crystal & symmetry & case & observed & functional & remark & result \\
\hline
AgAsSe$_{2}$ & R-3m & - & AgAsSe2 (phase not stated): formation enthalpy = -54.4 kJ/mol, or -0.141 eV/atom (298 K, EMF) & HSE06+D3 & - & heat of formation -0.10 eV per atom \\
AlB2-type ZrB2 & P6/mmm & - & bulk modulus = 240.1 GPa (single crystal, 300 K, rectangular parallelepiped resonance) & PBE0 & - & compression modulus 254 GPa \\
rock-salt PbSe & - & - & zone-centre TO phonon = 44 cm⁻¹ (NaCl type, 77 K) & B3LYP & negative for an imaginary frequency, so the structure is unstable in this method & TO(Γ) frequency -44.0 cm⁻¹ \\
rock-salt KCl & Fm-3m & - & C44 = 6.27 GPa (sylvite, single crystal, 298 K) & BEEF-vdW & - & stiffness matrix element C33 38.9 GPa; stiffness matrix element C44 6.6 GPa; stiffness matrix element C66 6.6 GPa \\
Na$_{2}$In$_{2}$SiS$_{6}$ & Cc & - & - & AM05 & - & lattice constant a 11.973 Å; unit-cell parameter b 8.034 Å; c 12.336 Å; beta 107.76 deg \\
chalcopyrite AgGaSe$_{2}$ & - & - & a = 5.973, c = 10.85 Å (chalcopyrite) & LAK & - & lattice constant a 6.165 Å; c 11.113 Å \\
FeB-type YPt & Pnma & - & - & revTPSS & - & lattice constant a 6.959 Å; unit-cell parameter b 4.505 Å; c 5.535 Å \\
Na$_{2}$ZnGe$_{2}$Se$_{6}$ & I4/mcm & - & volume = 25.62 Å³/atom (293 K, diffraction) & vdW-DF3-opt2 & - & volume 25.7 Å^3/atom \\
Lu5Sn3 & P63/mcm & - & - & optB86b-vdW & - & heat of formation -0.68 eV per atom \\
CsCl-type TmCd & Pm-3m & - & - & AM05 & - & compressional wave velocity v$_{p}$ 3.34 km/s; transverse sound velocity v$_{t}$ 1.78 km/s; T$_{Debye}$ 200 K \\
sphene (CaTiSiO$_{5}$) & C2/c & - & - & r2SCANh & - & calculated lowest direct bandgap 4.51 eV \\
Rb3Ta2AsS11 & Cc & - & - & r2SCAN+rVV10 & - & lattice constant a 14.492 Å; unit-cell parameter b 12.793 Å; c 9.602 Å; beta 99.45 deg \\
LiBa$_{4}$Ga$_{5}$Se$_{12}$ & P-42$_{1}$c & - & a = 13.591, c = 6.515 Å (93 K, diffraction) & BLYP & - & lattice constant a 14.179 Å; c 6.713 Å \\
ZnSb2O6 & P42/mnm & - & optical gap = 3.38 eV (the weak onset of a forbidden direct transition, at an unstated temperature, from a Tauc plot, on a single crystal) & BLYP & - & calculated lowest direct bandgap 0.30 eV \\
CeAl$_{2}$ & Fd-3m & - & formation enthalpy = -39 kcal/mol (298 K) & PBE0 & - & heat of formation -0.63 eV per atom \\
ceria (CeO2) & Fm-3m & on the r2SCAN structure & band gap = 3.2 eV (fluorite, single crystal, UV-visible absorption) & DD-RSH-CAM with spin-orbit coupling & - & calculated energy gap 4.93 eV \\
Rb$_{2}$ZrF$_{6}$ & P-3m1 & - & - & PET-OMAD, harmonic, on a structure that the potential relaxed and DFT didn't & without LO-TO splitting & maximum zone-center phonon frequency (no LO-TO splitting) 563 cm⁻¹ \\
3R-ZrCl$_{2}$ & - & - & ZrCl2 (phase not stated): formation enthalpy = -502 kJ/mol (298.15 K) & hybrid DFT (HSE06) & - & heat of formation -1.84 eV per atom \\
β-KBH$_{4}$ & - & - & a = 4.684, c = 6.571 Å (low-temperature tetragonal, below 197 K) & vdW-DF-cx & - & lattice constant a 4.691 Å; c 6.576 Å \\
CsCl-type ScAl & - & r²SCAN-relaxed geometry & - & RPA & - & binding energy per atom relative to free atoms 4.04 eV per atom \\
Gd5Si3 & P63/mcm & - & - & r2SCAN+rVV10 & - & binding energy per atom relative to free atoms 5.23 eV per atom \\
EuTiO3 & Pm-3m & - & EuTiO3 (perovskite, slightly tetragonal at low temperature, I4/mcm): saturation moment per atom = 1.346 μB (powder, SQUID magnetometry) & optB88-vdW & in its own antiferromagnetic order & total magnetic moment per atom 0.00 μB/atom \\
cubic Si$_{3}$N$_{4}$ & - & - & a = 7.738 Å (cubic spinel (gamma), powder, quoted from earlier experiment) & r2SCANh & - & lattice constant a 7.710 Å \\
ZnB12O14(OH)10 & P21/c & - & - & r2SCAN+rVV10 & - & binding energy per atom relative to free atoms 5.69 eV per atom \\
Ta4AlC3 & P63/mmc & - & shear modulus = 132 GPa (β, 413 MAX phase), Young's modulus = 324 GPa, Poisson's ratio = 0.23 (β) & OFR2 & - & polycrystalline shear modulus G 151 GPa; polycrystalline Young's modulus E 378 GPa; aggregate Poisson's ratio 0.248; stiffness matrix element C11 470 GPa; stiffness matrix element C12 141 GPa; stiffness matrix element C13 150 GPa \\
fluorite TbO2 & Fm-3m & 4f electrons in the valence & a = 5.213 Å (fluorite, 298 K) & PBEsol+U & - & lattice constant a 5.265 Å \\
MgTe$_{2}$O$_{5}$ & Pbcn & - & - & PBE0 & of the electrons alone, at long wavelengths & real part of the refractive index 1.96; linear birefringence 0.104 \\
AlB2-type HfB2 & P6/mmm & - & bulk modulus = 210 GPa (298 K, derived from measured Young's and shear moduli; common value for TiB2, ZrB2 and HfB2) & BEEF-vdW & - & compression modulus 256 GPa \\
BaDy2CuO5 & Pnma & - & - & B3LYP & - & heat of formation -2.97 eV per atom \\
CeIn$_{3}$ & Pm-3m & - & - & DFT (LDA) & in its own antiferromagnetic order & total magnetic moment per atom 0.00 μB/atom \\
BaV$_{2}$O$_{6}$·H$_{2}$O & P2$_{1}$2$_{1}$2$_{1}$ & - & - & DFT-PBEsol & - & compression modulus 34 GPa \\
D024 ZrPd$_{3}$ & P6$_{3}$/mmc & - & volume = 15.74 Å³/atom (diffraction) & revPBE+D3 & - & volume 15.5 Å^3/atom \\